Calculated properties

cubic OsBe4Ge (space group #216) was studied in DFT (r2SCAN), where its elastic shear modulus equals 89 GPa and its E equals 231 GPa.
Within DFT (r2SCAN), Ti6AlC4 (space group Cmcm) is found to have an elastic shear modulus of 137 GPa and an E of 332 GPa.
La3CuS5 (space group Pnma) was studied in DFT (r2SCAN), where its elastic shear modulus equals 32 GPa and its E equals 84 GPa.
chalcostibite-type copper antimony diselenide was studied in DFT (r2SCAN), where its elastic shear modulus equals 23 GPa and its E equals 59 GPa. In experiments on it, the Young's modulus is 53 GPa.
trigonal MnAu3Sn4 (space group #164) was studied in DFT (r2SCAN), where its elastic shear modulus equals 26 GPa and its E equals 70 GPa.
pyrite-type copper ditelluride was studied in r2SCAN+D4, where its elastic shear modulus equals 25 GPa and its E equals 66 GPa.
Within DFT (r2SCAN), rhombohedral YInTe2 (space group #166) is found to have an elastic shear modulus of 21 GPa and an E of 51 GPa.
tetragonal zirconium oxide (ZrO2) (space group #137) was studied in DFT (r2SCAN), where its elastic shear modulus equals 71 GPa and its E equals 188 GPa. Experiment gives ZrO2 (P42/nmc) a Young's modulus of 200 GPa (tetragonal, ceramic). Experiment gives ZrO2 (baddeleyite, P21/c) a shear modulus of 97 GPa.
tetragonal BaCoIrAs2 (space group #129) was studied in DFT (r2SCAN), where its elastic shear modulus equals 46 GPa and its E equals 118 GPa.
tetragonal KRaZrSbO6 (space group #129) was studied in DFT (r2SCAN), where its elastic shear modulus equals 102 GPa and its E equals 252 GPa.
cubic YVRu2 (space group #225) was studied in DFT (r2SCAN), where its elastic shear modulus equals 54 GPa and its E equals 146 GPa.
Within r2SCAN+rVV10, rhombohedral Cs2YSb4O12F (space group #148) is found to have an elastic shear modulus of 27 GPa and an E of 67 GPa.
orthorhombic Al8O7Cl8 (space group #35) was studied in r2SCAN+rVV10, where its elastic shear modulus equals 34 GPa and its E equals 82 GPa.
hexagonal LiNbW3S8 (space group #194) was studied in DFT (r2SCAN), where its elastic shear modulus equals 37 GPa and its E equals 89 GPa.
Within r2SCAN+rVV10, tetragonal Ac2Th (space group #139) is found to have an elastic shear modulus of 21 GPa and an E of 52 GPa.
2H-VSe2 (space group P63/mmc) was studied in r2SCAN+rVV10, where its elastic shear modulus equals 25 GPa and its E equals 62 GPa.